Formula	Symmetry	Case	Method	Mean atomic volume [Å³ per atom]	experiment
TaZrCN	Pmm2	P = 4 GPa	revPBE	12.1	-
LiBiO$_{2}$	P4mm	(100)-plane biaxial strain: +1.5%	r2SCAN+D4	14.1	unstrained LiBiO2 (Ibam): volume 14.51 Å³/atom (diffraction)